Simulation summary

Compound  Symmetry  System  Functional  Remark  Result  measured
Ti3HfCN3  Amm2  -  GFN1-xTB (tight binding)  -  V/N 9.7 Å³/atom  -
trigonal ordered InTe<sub>0.25</sub>Se<sub>0.25</sub>S<sub>0.5</sub>  No. 156  -3% equibiaxial strain in (0001)  PBE+D3(BJ)  -  strain along the (0001) plane normal 2.247 %  -
orthorhombic In<sub>4</sub>B<sub>4</sub>As<sub>3</sub>Sb<sub>5</sub>  No. 25  -  PET-MAD-S 1.6 (machine-learned potential)  -  V/N 23.4 Å³/atom  -
Pt3Co2Ni  Cmmm  -  PET-OMat-S (machine-learned potential)  -  shear modulus (VRH average) 95.85 GPa; VRH Young's modulus 243.4 GPa  -
AgNS3  R3c  -  PBE  without LO-TO splitting  highest Γ-point phonon frequency 768 cm⁻¹  -
hexagonal Sc<sub>6</sub>GaTe<sub>2</sub>  No. 189  -  PBEsol  -  crystal density 5.056 g/cm³; nearest-neighbor distance averaged over all atoms 2.856 Å; unit-cell edge length a 7.608 Å; c-axis length 3.896 Å; mean Ga-site bond distance (CN = 6) 2.688 Å  -
CsCl-type LaAg  No. 221  -  r2SCAN  -  crystal density 7.381 g/cm³; nearest-neighbor distance averaged over all atoms 3.304 Å; unit-cell edge length a 3.815 Å; mean Ag-site bond distance (CN = 8) 3.304 Å  a = 3.792 Å (1.8 K, neutron diffraction)
BiIn2GaO6  R3  -  PBEsol0  -  calculated smallest direct gap 4.184 eV  -
Hf3Ti2N5  R-3m  -1% uniaxial strain along [0001]  PET-OMat-S (machine-learned potential)  -  strain energy 1.127 meV atom⁻¹; uniaxial normal stress (compression negative) -3.339 GPa  -
Cs2Sr2BrCl5  I4/mmm  -  PBEsol  doubtful  directional harmonic mean hole mass ⟨1/m<sub>h</sub>*⟩⁻¹ 1.603 m0  -
orthorhombic NaZnVO<sub>4</sub>  No. 63  -  PET-OMat-S (machine-learned potential)  -  lowest zone-centre optic mode frequency (negative when imaginary) -33.61 cm⁻¹  -
rhombohedral NaAuC<sub>2</sub>N<sub>2</sub>  No. 148  biaxially strained by +1% in the (0001) plane, cell otherwise fixed  PBEsol  -  strain energy 0.207 meV atom⁻¹; half-trace of the in-plane stress tensor (compression negative) 0.385 GPa  -
ferroelectric LiTaO<sub>3</sub>  No. 161  +1% equibiaxial strain in (0001)  GLLB-SC  doubtful  directional harmonic mean hole mass ⟨1/m<sub>h</sub>*⟩⁻¹ 2.624 m0  -
L12 AuAg<sub>3</sub>  -  -  EAM (force field)  -  V/N 16.8 Å³/atom  -
cubic IrNiSi  No. 216  -  PBE  -  V/N 14.3 Å³/atom  -
monoclinic AuBiTe<sub>2</sub>O<sub>8</sub>  No. 3  -  PBEsol  doubtful: the cell's symmetry or starting geometry may have kept it from a lower structure  minimum distance from Au to its nearest neighbors 2.061 Å; longest Au bond length in the first coordination shell 2.061 Å  -
PbZnTe<sub>2</sub>  -  sheet  PBE  -  calculated bandgap energy 1.17 eV  -
rhombohedral ordered HgSe<sub>0.5</sub>Te<sub>0.5</sub>  No. 160  biaxially strained by +3% in the (10-10) plane, cell otherwise fixed  MACE-MPA-0+D3(BJ) (machine-learned potential)  -  strain energy 16.07 meV atom⁻¹; half-trace of the in-plane stress tensor (compression negative) 2.508 GPa  -
Sb2S2Te  I4/mmm  -  PBE  -  V/N 25.9 Å³/atom  -
orthorhombic ordered Sn<sub>0.625</sub>Ge<sub>0.375</sub>O  No. 44  -  rVV10  -  lowest zone-centre optic mode frequency (negative when imaginary) -51.73 cm⁻¹  -
cubic Ag<sub>2</sub>O<sub>3</sub>  No. 224  -  PET-OMat-S (machine-learned potential)  -  V/N 13.1 Å³/atom  Ag2O3 (Fdd2): volume 12.36 Å³/atom (diffraction)
trigonal PtNi<sub>3</sub>Cu<sub>2</sub>Al<sub>4</sub>  No. 156  +0.5% equibiaxial strain in (10-10)  PET-OMat-S (machine-learned potential)  -  strain energy 0.427 meV atom⁻¹; half-trace of the in-plane stress tensor (compression negative) 0.987 GPa  -
GeBi2Te4  R-3m  -  r²SCAN+rVV10  -  V/N 32.7 Å³/atom  volume 29.61 Å³/atom (diffraction)
hexagonal KPb<sub>2</sub>PCl<sub>2</sub>  No. 187  -  r²SCAN0  -  calculated smallest direct gap 1.750 eV  -